{"compound": "ordered Ta4Al0.5Ga0.5Ge", "space_group": "P422", "system": "(001) biaxial strain, ε = +2.4%", "method": "GGA-PBEsol", "cell volume per atom [Å³ per atom]": 17.1}
{"compound": "beta-PbO2", "method": "HSE12s", "cell volume per atom [Å³ per atom]": 13.5, "expt.": "volume = 13.88 Å³/atom (diffraction)"}
{"compound": "CdZnGeSe4", "space_group": "I-4", "system": "-2.4% [100] uniaxial strain", "method": "r²SCAN", "cell volume per atom [Å³ per atom]": 25.6}
{"compound": "CaCu2Al", "space_group": "R-3m", "method": "r²SCAN", "cell volume per atom [Å³ per atom]": 19.3}